Rh2VSn (No. 139) was studied in PET-OMATPES (a learned potential that was trained on r2SCAN), at its own relaxed structure and not DFT's, where its formation energy per atom equals -0.47 eV atom⁻¹. Within r2SCAN+rVV10, K2Mg(CO3)2 (No. 166) is found to have a formation energy per atom of -2.11 eV atom⁻¹. Experimentally, MgTiO3 (R-3) has a formation enthalpy of -1570 kJ/mol (298 K, Kubaschewski's thermochemical tables). geikielite (MgTiO3) (r2SCAN-optimized structure) was studied in RPA (remark: from hcp Ti), where its formation energy per atom equals -3.19 eV atom⁻¹. KBaB5O9 (P21/c) was studied in BLYP, where its formation energy per atom equals -2.67 eV atom⁻¹. In the lab, Li2WO4 (R-3) shows a formation enthalpy of -1603.7 kJ/mol (hexagonal, 298 K). Li2WO4 (R-3) was studied in PBE0, where its formation energy per atom equals -2.30 eV atom⁻¹. In the lab, CuSiO3·H2O (R-3) shows a formation enthalpy of -324.8 kcal/mol for CuSiO3(H2O) (dioptase). CuSiO3·H2O dioptase was studied in optB86b-vdW, where its formation energy per atom equals -1.60 eV atom⁻¹. Within DFT (PBE), LiLuF4 (I41/a) is found to have a formation energy per atom of -3.69 eV atom⁻¹. Within r2SCAN meta-GGA, Tl3CuNb2Se12 (No. 14) is found to have a formation energy per atom of -0.54 eV atom⁻¹. Experiment gives NaH (Fm-3m) a formation enthalpy of -56 kJ/mol (298 K, calorimetry). Within BEEF-vdW, with its ensemble's spread, rock-salt NaH is found to have a formation energy per atom of -0.23 eV atom⁻¹. Experiment gives LaBr3 (P63/m) a formation enthalpy of -907.3 kJ/mol (powder, 298.15 K, solution calorimetry in HCl). hexagonal LaBr3 was studied in DFT (PBE), where its formation energy per atom equals -2.02 eV atom⁻¹. As measured, BaI2 (Pnma) has a formation enthalpy of -144 kcal/mol (PbCl2 type, 298 K). orthorhombic BaI2 (No. 62) was studied in MS2, where its formation energy per atom equals -1.93 eV atom⁻¹. In the lab, Mg3Bi2 (P-3m1) shows a formation enthalpy of -36.5 kcal/mol. Within HSE06+D3, α-Mg3Bi2 is found to have a formation energy per atom of -0.32 eV atom⁻¹.